Calculated properties

1. TaMo3S5Se3 (space group P3m1, No. 156), biaxial ε_∥ = +1%, (0001) plane: r2SCAN+D3(BJ) strain energy 2.836 meV atom⁻¹, average of the two in-plane principal stresses (tension taken as positive) 2.508 GPa
2. Cd3HgTe4 (space group Pm, No. 6): MACE-MPA-0 (machine-learned potential) mean atomic volume 36.9 A^3/atom
3. lutetium orthoniobate (LuNbO4) (space group Cmmm, No. 65): mBJ electron effective mass m* 1.07 m_0
4. KFeSe2 (space group C2/c): GGA-PBE largest single-site spin moment (m_max) 2.693 Bohr magnetons; vs measured: ordered moment = 3 μB (for Fe, moment perpendicular to chain)
5. CaCdSn2 (space group P4/mmm, No. 123): optB88-vdW mean atomic volume 26.2 A^3/atom
6. NaBeAs (space group P63/mmc, No. 194): LDA mean atomic volume 17.8 A^3/atom; vs measured: volume = 18.85 Å³/atom (diffraction)
7. TaNbWC3 (space group P3m1, No. 156), biaxial ε_∥ = -1.5%, (0001) plane: optB86b-vdW average DOS within approximately ±0.2 eV of the Fermi level 0.399 states/eV per atom
8. MnFe3Pd2Ni2 (space group P4mm, No. 99): GGA-PBE net magnetic moment μ 1.76 μ_B/atom
9. Li5AsO (space group F-43m): r²SCAN directionally averaged hole effective mass (harmonic mean) 0.323 m_0
10. Li2MnMo3O8 (space group P63mc, No. 186): r²SCAN net magnetic moment μ 0.36 μ_B/atom
11. Mg7PbSe6Te2 (space group Amm2, No. 38): PBE+D3(BJ) directionally averaged hole effective mass (harmonic mean) 2.303 m_0
12. tantalum(IV) telluride (TaTe2), 2D sheet: PW91 E_vac − E_F 4.98 eV
13. CrVS2Se2 (space group P3m1, No. 156): LDA (remark: doubtful: it includes the strain energy of another functional's geometry) ΔH_f -0.78 eV/atom
14. SrCdF4 (space group R-3m, No. 166): MACE-MPA-0 (machine-learned potential) mean atomic volume 15.3 A^3/atom
15. α-trigermanium tetranitride: MACE-MPA-0 (machine-learned potential) mean atomic volume 12.8 A^3/atom
16. copper(II) sulphide (CuS) (space group P42/mmc, No. 131): PET-OMAD-S (machine-learned potential) lowest q = 0 optical phonon frequency ν_opt (minus sign if imaginary) 117.3 cm⁻¹
17. NaMgLaMoO6 (space group F-43m, No. 216): GGA-PBE mass density 5.149 g cm⁻³, average distance from each atom to its closest neighbor 2.099 Å, unit cell dimension a 7.872 Å, average distance from the Na site to its 12 nearest neighbors 2.784 Å
18. ZrPtSe4 (space group P2/m, No. 10): LAK computed minimum direct band gap 0.708 eV
19. orthorhombic germanium(II) sulfide (space group Pnma, No. 62): rev-vdW-DF2 unit cell dimension a 10.60 Å, unit-cell edge length b 3.685 Å, c 4.282 Å, mass density 4.156 g cm⁻³, average distance from each atom to its closest neighbor 2.458 Å, shortest Ge nearest-neighbor distance 2.458 Å; vs measured: a = 10.494, b = 3.642, c = 4.305 Å (orthorhombic layered, single crystal, 300 K, single-crystal XRD, on the paper's own axes), density = 4.24 g/cm³ (single crystal, 298 K)
20. TaNbCo4 (space group F-43m, No. 216), uniaxial [001] strain of +1%: GGA-PBEsol average DOS within approximately ±0.2 eV of the Fermi level 1.512 states/eV per atom, spin polarization near E_F -8.40 %, largest single-site spin moment (m_max) 0.204 Bohr magnetons, strain energy 1.032 meV atom⁻¹, axial stress under uniaxial loading (tensile positive) 2.843 GPa
21. ZrPtSi2 (space group Pmn21, No. 31): rVV10 mean atomic volume 16.2 A^3/atom
22. γ-nickel: GGA-PBE mean atomic volume 10.9 A^3/atom; vs measured: volume = 10.94 Å³/atom (293 K, diffraction)
23. Au2BiScO4 (space group P-3m1, No. 164), at the lattice parameters of Au2BiGaO4: HSE computed bandgap energy 1.75 eV
24. B2 AlRh (space group Pm-3m, No. 221), at the lattice parameters of MnRh: GGA-PBE (remark: doubtful) mean Fermi velocity ⟨v_F⟩ 4.795 10⁵ m/s
25. MgZn3O4 (space group Pm, No. 6): PBEsol+D3 directionally averaged hole effective mass (harmonic mean) 0.643 m_0
26. sodium ferrite (NaFeO2) (space group R-3m, No. 166), +1.6% uniaxial deformation along [0001], cell otherwise fixed: GGA-PBEsol net magnetic moment μ 0.25 μ_B/atom
27. WMo4S10 (space group Cm, No. 8), biaxial ε_∥ = +2%, (100) plane: GFN1-xTB (tight binding) (remark: doubtful) electron effective mass m* 0.79 m_0
28. 1T-nickel ditelluride (space group P-3m1, No. 164): rev-vdW-DF2 average DOS within approximately ±0.2 eV of the Fermi level 0.553 states/eV per atom, mean Fermi velocity ⟨v_F⟩ 6.016 10⁵ m/s, unscreened plasma energy averaged over polarisation directions 5.230 eV, in-plane Drude plasma frequency 5.333 eV, Drude ħω_p (c-axis component) 5.017 eV, (ρλ)_avg over directions 12.42 10⁻¹⁶ Ω m²
29. Li2NiMn3O8 (space group R-3m, No. 166), (0001) plane strained biaxially by +1%, remaining dimensions unchanged: HSE (remark: not the ground state) largest single-site spin moment (m_max) 2.721 Bohr magnetons; vs measured: unstrained LiNi0.5Mn1.5O4 (cation-ordered cubic spinel, P4332): ordered moment = 2.8 μB (for Mn, 5 K, neutron powder diffraction)
30. TiSiC2 (space group P3m1, No. 156): GGA-PBE (remark: doubtful) average high-frequency dielectric constant 14.45, long-wavelength index of refraction (isotropic average) 3.801
31. Cu3Au-type PtNi3: rSCAN net magnetic moment μ 0.71 μ_B/atom; vs measured: saturation moment per atom = 0.38 μB (Cu3Au type (L1_2), ordered, annealed, ordered; extrapolated to 0 K)
32. In4AlPAs4 (space group I4mm): PET-OMAD-S (machine-learned potential) ΔH_f -0.07 eV/atom